First-principles data

Sb2Se2Te, sheet, in-plane strain: +1.5%, biaxial | PET-OMAD-S (machine-learned potential) | energy relative to the unstrained cell 2.541 meV/atom | mean in-plane stress, positive in tension 0.918 N/m
ordered InP0.25As0.5Sb0.25 in P3m1, trigonal | PET-MAD-S 1.6 (machine-learned potential) | bulk modulus 55 GPa
Ga2O3 in Pbcn, -2.4% biaxial strain in the (001) plane | HSE06@PBE | theoretical smallest direct gap 4.510 eV; vs expt.: unstrained Ga2O3 (β, C2/m): smallest direct gap 4.9 eV (ARPES)
Ba2GaFeO4F2 in I4/mmm, tetragonal, lattice parameters set to Ba2ScGaO4F2 values | PBE | largest spin moment on one atom 3.780 μB
InSbSe2 in P3m1, trigonal | AM05 | volume 39 Å³/atom
Ti5V2C2N5 in R3m, +3% biaxial strain in the (0001) plane | PBE | lattice constant a 3.086 Å | lattice constant c 50.23 Å | density 5.232 g/cm³ | mean distance to the nearest neighbour 2.132 Å | shortest distance from N to its first shell of neighbours 2.111 Å | longest distance from N to its first shell of neighbours 2.190 Å
Ga2BN3 in R3, rhombohedral | r2SCAN | density 5.651 g/cm³ | mean distance to the nearest neighbour 1.715 Å | lattice constant a 5.164 Å | lattice constant c 14.68 Å | mean distance from the B site to its 4 nearest neighbours 1.670 Å
IrCo3GeSi3 in R3, rhombohedral, under an applied pressure of 5 GPa | HSE06 | theoretical band gap 0.2 eV
PbSiGe6 in Amm2, orthorhombic, uniaxial strain ε = +1.6% along [010] | PBEsol+D3 | energy relative to the unstrained cell 1.855 meV/atom | uniaxial stress, positive in tension 1.470 GPa
Ga2AlN3 in P3m1, trigonal, ε_biax = +1% in the (11-20) plane | PBEsol | mean electron effective mass 0.21 m_e
SrMn4O7 in C2/c, monoclinic | PBE+U | lattice constant a 14.40 Å | lattice constant b 10.08 Å | lattice constant c 5.547 Å | β of the conventional cell 111.1 °
W2Rh2C in R-3m, rhombohedral, ε_biax = -2.25% in the (0001) plane | PET-OMAD-S (machine-learned potential) | energy relative to the unstrained cell 23.12 meV/atom | mean in-plane stress, positive in tension -13.30 GPa
marcasite-type ruthenium diphosphide | PET-MAD-S 1.6 (machine-learned potential) | volume 15 Å³/atom; vs expt.: volume 14.42 Å³/atom (diffraction)
Cs2NaAlCl6 in Fm-3m, -3% biaxial strain in the (001) plane, other dimensions held | PBE+D3(BJ) | energy relative to the unstrained cell 10.93 meV/atom | mean in-plane stress, positive in tension -2.183 GPa
AuBiF4 in Cmmm, orthorhombic | r2SCAN+D3(BJ) | mean electron effective mass 0.67 m_e
ordered Sn0.5Si0.5O2 in C2, monoclinic | r2SCAN (remark: doubtful: it includes the strain energy of another functional's geometry) | formation energy -2.2 eV/atom